First-principles data

DFT-PBEsol gives TaMnB$_{2}$ (Amm2, orthorhombic) (-0.75% biaxial strain parallel to (010)) a cell volume per atom of 9.6 Å^3/atom.
RPBE gives SiGeO$_{4}$ (P2$_{1}$, monoclinic) ((001) plane strained biaxially by +3%, remaining dimensions unchanged) (remark: doubtful) a hole effective mass (harmonic mean over directions) of 2.886 m_0.
DFT-PBEsol gives PbCl$_{2}$ (Fm-3m, cubic) a unit-cell parameter a of 6.925 Å, a volumetric mass density of 5.562 g/cm³, an average nearest-neighbor distance of 2.999 Å, a d$_{min}$(Pb–first shell) of 2.999 Å and a longest Pb bond length in the first coordination shell of 2.999 Å. In experiments on PbCl2 (Pnma), the density is 5.85 g/cm³ (specific gravity).
DFT-PBEsol gives SnSiO$_{4}$ (P2$_{1}$, monoclinic) ((010) plane strained biaxially by +1%, remaining dimensions unchanged) a strain energy of 0.118 meV per atom and an average in-plane stress (σ$_{xx}$ + σ$_{yy}$)/2 (tensile > 0) of 0.508 GPa.
PET-OMat-S (machine-learned potential) gives YAl3N4 (Pmmm) a cell volume per atom of 10.2 Å^3/atom.
GLLB-SC predicts that WMoS2Se2 (Pm) (-4.5% biaxial strain in the (001) plane, other dimensions held) has a calculated smallest direct gap of 1.526 eV. In experiments on WMoS2Se2 (alloy, P63/mmc), the optical gap is 1.74 eV (nanostructure, UV-Vis absorbance).
DFT-PBE predicts that a two-dimensional (2D) nanosheet of Hf$_{3}$ZrSe$_{8}$ (ε$_{xx}$ = +6%, other strain components zero, x ∥ shortest lattice vector) has an electron affinity of 4.97 eV.
PET-OMat-S (machine-learned potential) predicts that Ga4Al2P3Sb3 (Pm) (remark: without LO-TO splitting) has a highest phonon wavenumber at q = 0 (without LO–TO splitting) of 390 cm-1.